Calculated properties

* Ba (Im-3m), at 3 GPa: r2SCAN volume 50 Å³ per atom; vs observed: Ba (Im-3m) at ambient pressure: volume 63.44 Å³/atom (300 K, diffraction)
* rock-salt CsF, under 2 GPa pressure: PBEsol volume 25 Å³ per atom; vs observed: CsF (Fm-3m) at ambient pressure: volume 27.11 Å³/atom (diffraction)